Q: What does HSE06 give for RuPtNi4Si6 (Pmm2)?
A: The calculated band gap is 0.0 eV.

Q: What does r2SCAN give for Zr2Rh2GaAl (P-6m2)?
A: The calculated band gap is 0.0 eV.

As measured, CuSbS2 (Pnma) has a band gap of 1.5 eV.
Q: What does HSE06+D3 give for chalcostibite copper antimony disulphide?
A: The calculated band gap is 1.8 eV.

Q: What does r2SCAN give for Ru$_3$NiSi$_4$ (R3)?
A: The calculated band gap is 0.0 eV.

When Ca3GeO (Imma) at ambient pressure is measured, the band gap is 0.8 eV (powder, diffuse reflectance).
Q: What does LAK give for cubic antiperovskite Ca$_3$GeO (Pm$\bar{3}$m) (at 2 GPa)?
A: The calculated band gap is 0.2 eV.

Q: What does PBEsol give for LaPtAu$_2$ (C2/c) (at 3 GPa)?
A: The calculated band gap is 0.0 eV.

Q: What does HSE06 give for Ge$_4$Zn$_2$O$_4$Br$_3$Cl (P1) (at 8 GPa)?
A: The calculated band gap is 2.8 eV.

Task: estimate the OFR2 result for TiTaIrRu5 (Pmm2).
Answer: calculated band gap 0.0 eV

Task: estimate the PBEsol result for Sc6WO12 (R-3) (+1.2% biaxial strain in the (0001) plane).
Answer: calculated band gap 3.1 eV

Task: estimate the DD-RSH-CAM result for Li2MgCl2Br2 (Cmmm).
Answer: calculated band gap 7.8 eV

Task: estimate the SCAN+rVV10 result for elemental fluorine (F) (Cmce) (at 4 GPa).
Answer: calculated band gap 3.9 eV

Q: What does SCAN0 give for C$_{28}$H$_{12}$F$_4$N$_4$O$_2$S$_2$ (P$\bar{1}$)?
A: The calculated band gap is 1.5 eV.

Q: What does rev-vdW-DF2 give for CoGeO2 (Cm) (remark: not the ground state)?
A: The calculated band gap is 0.0 eV.

Task: estimate the vdW-DF3-opt1 result for Y4Au4SiGe3 (Cm) (+2.4% biaxial strain in the (010) plane).
Answer: calculated band gap 0.0 eV

Task: estimate the AM05 result for K$_3$CrO$_8$ (I$\bar{4}$2m).
Answer: calculated band gap 1.4 eV

Task: estimate the HSE06 result for Ag$_2$CdZn$_3$Ga$_2$S$_8$ (P1) (at 4 GPa).
Answer: calculated band gap 2.9 eV

Task: estimate the HSE06 result for LuSeO$_3$F (P$\bar{1}$) ((001) in-plane biaxial strain of -1.5%).
Answer: calculated band gap 5.6 eV

Q: What does HSE06 give for SrLaN (P4/nmm)?
A: The calculated band gap is 0.0 eV.

Task: estimate the PBEsol result for La$_2$PdCuO$_6$ (R$\bar{3}$) (+3% (0001) biaxial strain, out-of-plane dimension fixed).
Answer: calculated band gap 0.0 eV

Task: estimate the r2SCAN result for H4Pb2CuO4Br2 (P4mm) (on the lattice of H4Pb2CuO4Cl2).
Answer: calculated band gap 0.7 eV

Q: What does LDA give for SnPb$_2$TeO$_4$Br$_2$ (Amm2) (+2.4% (100) biaxial strain, out-of-plane dimension fixed)?
A: The calculated band gap is 1.4 eV.

Q: What does HSE06 give for Ba2AgLiTe2F2 (P-4m2) (+6.75% shear strain between [001] and [100])?
A: The calculated band gap is 2.9 eV.

Q: What does r2SCAN give for PbGe14Si (P3m1) (at 1 GPa)?
A: The calculated band gap is 0.0 eV.

Q: What does r2SCAN give for Hf$_3$Co$_2$Zr$_2$Si$_5$ (Pmm2) (with the lattice vectors of Hf$_3$Co$_2$Pt$_2$Si$_5$)?
A: The calculated band gap is 0.0 eV.